Simulation summary

| formula | symmetry | system | theory | average volume per atom [Å³/atom] | experiment |
|---|---|---|---|---|---|
| kappa-phase FeHf9W4 | - | - | r2SCAN | 20 | - |
| orthorhombic molybdenum diiodide | Cmce | - | r2SCAN+rVV10 | 35 | volume = 34.64 Å³/atom (diffraction) |
| triclinic AsCu2O7V | P-1 | - | r2SCAN+U+rVV10 | 13 | - |
| rhombohedral PPbSc2 | R-3m | - | r2SCAN+rVV10 | 22 | - |
| orthorhombic Cu3Mg | Pmmn | - | r2SCAN | 13 | - |
| tetragonal MoTe4Ti4 | I4/m | - | PBEsol | 20 | - |
| orthorhombic Al4GaSb5 | Imm2 | - | r2SCAN | 29 | - |
| hexagonal CPtV2 | P63/mmc | - | r2SCAN | 12 | - |
| monoclinic Ba2SnTe3 | C2/c | nonmagnetic calculation | HSEsol | 39 | - |
| La2Ni2Rh | Immm | - | r2SCAN | 20 | - |
| triclinic Al7BIn24N32 | P1 | - | r2SCANh | 14 | - |
| RbLaSiS4 | Pnma | - | r2SCAN | 27 | - |
| triclinic CuF11NaZr2 | P-1 | - | r2SCAN+U | 14 | - |
| kanonaite (AlMnO5Si) | - | - | r2SCAN | 11 | - |
| rhombohedral CHf5N4 | R-3m | - | r2SCAN | 12 | - |
| tetragonal GaTa2 | P42/mnm | - | r2SCAN | 17 | - |
| trigonal Ba8O48Pt7Te8Zr | P312 | - | r2SCANh | 15 | - |
| hexagonal Se4Ta3 | P63/m | - | r2SCAN+rVV10 | 21 | - |
| Na3GeTe3 | P21/c | - | r2SCAN+rVV10 | 31 | - |
| hexagonal InN3Sc4 | P63/mmc | - | PBEsol | 14 | - |
| orthorhombic Nd3Si4Zn4 | Immm | - | revTPSS | 19 | - |
| tetragonal Bi4La2Ni | P-4m2 | - | r2SCAN | 30 | - |
| cubic NiSSn | P213 | - | r2SCAN+rVV10 | 17 | - |
| CdZnPb2As4 | I-4 | - | r2SCAN+rVV10 | 28 | - |
| orthorhombic Ca3P3Pt2 | Cmcm | - | r2SCAN | 20 | - |
| rhombohedral Ir3Se8 | R-3 | - | r2SCAN+rVV10 | 19 | - |
| defect chalcopyrite cadmium aluminum selenide | - | - | r2SCAN+rVV10 | 25 | volume = 25.20 Å³/atom (diffraction) |
| rhombohedral CCeNTh | R3m | - | r2SCAN | 18 | - |
| V6C5 | P3112 | - | PBEsol | 9 | volume = 9.79 Å³/atom (diffraction) |
| orthorhombic GeTi | Cmcm | - | r2SCAN+rVV10 | 16 | - |
| Ba2GaN | Cmcm | - | r2SCAN | 28 | - |
| Mg40Zn7GeN32 | Imm2 | - | r2SCAN | 12 | - |